formula; symmetry; functional; calculated band gap Eg [eV]; experiment
zinc-blende GaP; F-43m; DFT-HSE06; 2.33; band gap 2.26 eV (300 K)
NbS2Cl2; C2/m, monoclinic; HSE06@PBE; 2.26; band gap 1.89 eV (single crystal, 298 K, indirect, optical absorption)